Task: estimate the HSE12s result for Al substituting for Sn in Cd3ZnSn2O8 in Imm2 (1 in 4).
Answer: calculated largest gap near E_F 1.639 eV, calculated energy gap between occupied and unoccupied states 0.165 eV and highest spin moment of any atom 0.507 Bohr magnetons

Q: What does hybrid DFT (HSE06) give for neutral Si on the Ge site (Si_Ge) (site 5 of 5) in Ge₅Si₃ in Pm (32 atoms per supercell)?
A: The calculated largest gap near E_F is 0.825 eV and the calculated energy gap between occupied and unoccupied states is 0.825 eV.

When SrSnO3 (orthorhombic perovskite, Pnma) is measured, the band gap is 4.27 eV (indirect).
Task: estimate the DFT-PBEsol result for strontium tin oxide in Cmcm.
Answer: calculated largest gap near E_F 2.408 eV and calculated energy gap between occupied and unoccupied states 2.408 eV

In the lab, undoped Bi2Se2Te (alloy, R-3m) shows a band gap of 0.25 eV (ARPES at 10-80 K).
Q: What does hybrid DFT (HSE06) give for Bi-site Ca (Ca_Bi) in skippenite (Bi₂Se₂Te) (site fraction 1/14)?
A: The calculated largest gap near E_F is 1.371 eV and the calculated energy gap between occupied and unoccupied states is 0.000 eV.